Formula; Space group; System; experiment; Functional; Volume [Å³ per atom]
trigonal GeSi3; P3m1; -2% (0001) biaxial strain; -; DFT (r2SCAN); 20.0
rhombohedral InGaN2; R-3m; -2% (0001) biaxial strain; -; PBE+D3; 10.8
TiWC2; P-6m2; -; -; WC; 10.4
trigonal GaAlN2; P3m1; -; -; DFT (PBEsol); 10.9
orthorhombic TiNbSiGe; Cmm2; -; -; PET-OMAD-S (machine-learned potential); 15.5
HfC2; P6/mmm; -; -; DFT (PBE); 9.7
cubic molybdenum; Im-3m; -; volume = 15.58 Å³/atom (diffraction); LAK; 16.3
fcc silver; -; -1% (001) biaxial strain; unstrained Ag (Fm-3m): volume = 17.05 Å³/atom (293 K, diffraction); WC; 16.9